OFR2 gives Fe$_4$Co (space group I4/mmm, No. 139) a density of 8.41 g/cm³ and a states at Fermi level of 0.51 per eV per atom.
RPBE gives the (010) surface of TlSn2Se3 (space group Immm) a surface energy of 0.02 J/m2.
r2SCAN meta-GGA predicts that the (101) MgNiGe surface (space group Pnma, No. 62) has an adsorption energy of H2O by r2SCAN of -0.87 eV, an adsorption energy of NH3 by r2SCAN of -1.01 eV and an adsorption energy of H2O less that of NH3 by r2SCAN of 0.143 eV.
HSE06 hybrid DFT predicts that scandium dioxide (space group C2/m, No. 12) has a net moment of 0.00 μB/atom.
r2SCAN+U gives β-manganese pyrovanadate (space group C2/m, No. 12) a volume of 12.7 Å³/atom. In experiments on it, the volume is 12.85 Å³/atom (diffraction).
r2SCAN meta-GGA gives the (11$\bar{2}$) ScTi$_5$N$_4$ surface (space group C2/m, No. 12) a surface energy of 1.72 J/m2.
r2SCAN+rVV10 predicts that MoAs2O6 (space group Fmm2) has a bulk modulus of 60 GPa.
r2SCANh gives Mg$_6$VO$_8$ (space group Fm$\bar{3}$m, No. 225) a net moment of 0.00 μB/atom.
r2SCAN meta-GGA predicts that Ta2Fe3Ga (space group P63/mmc) has a volume of 13.7 Å³/atom.
r2SCAN meta-GGA gives Ti$_3$Al$_5$ (space group Pmmm, No. 47) a density of 3.65 g/cm³, an energy above competing phases of 14 meV/atom, a cohesive energy of 4.45 eV/atom and a states at Fermi level of 0.52 per eV per atom.
r2SCAN meta-GGA predicts that the (001) surface of zabuyelite (Li2CO3) (space group C2/c) has a surface energy of 0.26 J/m2.
r2SCAN meta-GGA gives Hf$_2$CP (space group P6$_3$/mmc, No. 194) a theoretical band gap of 0.00 eV.
r2SCAN meta-GGA gives the (11$\bar{2}$0) Ir$_7$Sn$_4$B$_3$ surface (space group P6$_3$/m, No. 176) a work function of 4.74 eV.
r2SCAN meta-GGA predicts that the (001) sigma-Ta$_{11}$Pt$_4$ surface has a work function of 4.15 eV.
r2SCAN meta-GGA predicts that the (111) Ca$_3$Zr$_2$O$_7$ surface (space group Cmcm, No. 63) (remark: perhaps lowered by a distortion) has a surface energy of 1.15 J/m2.
evGW0 predicts that layered lithium niobite has a theoretical band gap of 2.61 eV.
r2SCAN meta-GGA predicts that Sc$_2$Rh$_5$Te (space group Pbam, No. 55) has a volume of 15.6 Å³/atom.
r2SCAN meta-GGA gives Li3BN2 (space group I41/amd) a shear modulus of 45 GPa and a Young's modulus of 113 GPa.
r2SCAN+rVV10 gives Cu2MgIn2S5 (space group C2221) a density of 4.23 g/cm³, an energy above competing phases of 19 meV/atom and a cohesive energy of 3.90 eV/atom.
r2SCAN meta-GGA gives Pd$_5$GeSb (space group P4/mmm, No. 123) a shear modulus of 49 GPa and a Young's modulus of 133 GPa.
r2SCAN meta-GGA gives Ti2NbSn (space group Fm-3m) a mean surface energy of the equilibrium shape of 1.86 J/m², a flatness of the equilibrium shape of 1, an elongation of the equilibrium shape of 1, a sphericity of the equilibrium shape of 0.96 and a formation energy of a 5 nm particle of -0.034 eV per atom.
r2SCAN meta-GGA gives the Cl$_{\mathrm{i}}$ defect in Al$_7$C$_3$N$_3$ (space group P6$_3$mc, No. 186) a volume that one added Cl atom takes up of 12.9 Å³ and a change of the cell's net moment with one Cl atom added of 0.00 μB.
G₀W₀@r2SCAN gives SrNb2O4 (space group Pbcm) a theoretical band gap by G0W0 of 1.89 eV.
r2SCAN meta-GGA predicts that the (11$\bar{1}$) Zn$_2$Si$_2$As$_3$P surface (space group C2, No. 5) has a surface energy of 0.81 J/m2.